DFT results

formula	space group	case	method	remark	result	observed
Cu<sub>3</sub>TiO<sub>4</sub>	No. 10	-	LDA+U	-	magnetic moment per atom 0.12 Bohr magnetons per atom	-
Ti2TaCo6Al3	Pmm2	+1.5% biaxial strain in the (001) plane	MACE-MPA-0 (machine-learned potential)	-	elastic strain energy 4.083 meV per atom; average in-plane stress (σ<sub>xx</sub> + σ<sub>yy</sub>)/2 (tensile > 0) 3.258 GPa	-
PbCs<sub>4</sub>CTe	No. 160	-	WC	-	m<sub>h</sub>* (harmonic average over directions) 3.425 mₑ	-
VNbO4	Cmmm	+2% biaxial strain in the (010) plane, other dimensions held	PBEsol	-	⟨d<sub>NN</sub>⟩ 2.003 Å; smallest first-neighbour distance of oxygen 2.000 Å; d<sub>max</sub> from O to its first coordination shell 2.028 Å	-
Ge3N4	I-43d	-2.25% biaxial strain in the (110) plane	MACE-MPA-0 (machine-learned potential)	-	mean atomic volume 11.4 Å³ per atom	-
CoCs<sub>2</sub>S<sub>2</sub>	No. 72	-	PBEsol	-	near-Fermi-level density of states (DOS, window half-width ≈ 0.2 eV) 0.714 states/eV per atom; spin polarization P close to the Fermi level -93.56 %	-
Mn2GeO5	Cmc21	-	r2SCAN	-	largest on-site spin moment 3.840 μ_B	-
BiLi<sub>6</sub>As	No. 123	-	PBE	-	lowest zone-center optical phonon frequency (negative if imaginary) 25.04 cm⁻¹	-
AlIn<sub>5</sub>N<sub>6</sub>	No. 8	at 10 GPa	HSE06@PBE	-	computed lowest direct bandgap 1.351 eV	-
ZnMg<sub>3</sub>	No. 221	-	r2SCAN	-	computed electronic band gap 0.00 eV	-
Pt<sub>3</sub>SeS<sub>5</sub>	-	2D slab, +2.25% biaxial strain in its plane	rSCAN	-	elastic strain energy 13.01 meV per atom; mean in-plane 2D stress (positive = tensile) 2.500 N/m	-
AgO<sub>4</sub>I	No. 121	+0.5% biaxial strain in the (001) plane	PBE+D3(BJ)	-	mean atomic volume 16.2 Å³ per atom	unstrained AgO4I (I41/a): volume = 14.51 Å³/atom (diffraction)
AlBAsSb	R3m	+1.5% biaxial strain in the (0001) plane, other dimensions held	r2SCAN	-	⟨d<sub>NN</sub>⟩ 2.347 Å; smallest first-neighbour distance of boron 2.286 Å; d<sub>max</sub> from B to its first coordination shell 2.354 Å	-
HfSiC<sub>2</sub>	No. 160	+2% biaxial strain in the (0001) plane, other dimensions held	PBEsol	-	⟨d<sub>NN</sub>⟩ 1.984 Å; smallest first-neighbour distance of hafnium 2.115 Å; d<sub>max</sub> from Hf to its first coordination shell 2.215 Å	-
ZnMgSSe	No. 25	-	HSE06@PBE	-	computed electronic band gap 2.93 eV	-
Ti4MoC5	R-3m	-	PBE	-	cell length a 3.060 Å; lattice parameter c 37.74 Å; density 5.655 g/cm³; ⟨d<sub>NN</sub>⟩ 2.164 Å	-
CdMgS<sub>2</sub>	No. 160	-	WC	-	lowest zone-center optical phonon frequency (negative if imaginary) 62.63 cm⁻¹	-
cubic perovskite lead titanium oxide	-	-	GW (G0W0@PBEsol)	doubtful: the step to a band edge, which was taken from another method's bands, may not hold here	computed electronic band gap 3.11 eV	-
Ca3SiTe	P3m1	on the lattice of Ca3SiSe	HSE06+D3(BJ)-ATM	-	computed electronic band gap 0.94 eV	-
Rb2LaLuS4	C2/m	-	PBE	-	density 4.423 g/cm³; ⟨d<sub>NN</sub>⟩ 2.905 Å; cell length a 15.54 Å; unit-cell edge length b 4.157 Å; lattice parameter c 7.217 Å; lattice parameter β (conventional cell) 99.01 deg	-
MgCe	No. 221	+2.4% uniaxial strain along [001], other dimensions held	PBE	doubtful	near-Fermi-level density of states (DOS, window half-width ≈ 0.2 eV) 3.018 states/eV per atom	-
Mo<sub>2</sub>WGeSi<sub>5</sub>	No. 8	-1.2% uniaxial strain along [010]	PBEsol	-	mean atomic volume 13.5 Å³ per atom	-
AlInYN<sub>3</sub>	No. 44	-	LDA	-	computed lowest direct bandgap 1.359 eV	-
Al<sub>2</sub>AsP	No. 156	-	LDA	-	density 3.117 g/cm³; ⟨d<sub>NN</sub>⟩ 2.387 Å; cell length a 3.911 Å; lattice parameter c 12.86 Å; average distance from the P site to its 4 nearest neighbors 2.377 Å	-
Ga<sub>4</sub>CoTh	No. 63	-1.5% uniaxial strain along [001]	r2SCAN	-	d<sub>max</sub> from Ga to its first coordination shell 3.229 Å; mean lateral strain ε<sub>lat</sub> 0.490 %	-
α-tin(II) selenide	-	+1.5% uniaxial strain along [100]	optB88-vdW	doubtful	m<sub>h</sub>* (harmonic average over directions) 0.231 mₑ	unstrained SnSe (orthorhombic, Pnma): hole mass = 0.15 m_e (density-of-states)
InAl<sub>2</sub>GaN<sub>4</sub>	No. 25	-	PBE+D3(BJ)	-	density 4.801 g/cm³; ⟨d<sub>NN</sub>⟩ 1.858 Å; cell length a 3.269 Å; unit-cell edge length b 5.430 Å; lattice parameter c 5.738 Å; average In-site bond length (first coordination sphere) 2.005 Å	-
AlBiSc<sub>2</sub>O<sub>6</sub>	No. 187	-	r2SCAN	-	computed electronic band gap 2.29 eV	-
TiSi<sub>2</sub>GeO<sub>8</sub>	No. 2	-	mBJ	-	m<sub>h</sub>* (harmonic average over directions) 1.727 mₑ	-
PtZrS<sub>2</sub>Se<sub>2</sub>	No. 6	on the lattice of TiPtS2Se2	HSEsol	-	computed electronic band gap 0.53 eV	-
marcasite iron disulphide	-	-1.5% biaxial strain in the (001) plane	LDA	doubtful	m<sub>h</sub>* (harmonic average over directions) 0.754 mₑ	-
Zn<sub>3</sub>GeO<sub>4</sub>	No. 160	-	rev-vdW-DF2	doubtful: the gap is so narrow that the bands may be inverted	conduction-band effective mass 0.17 mₑ	-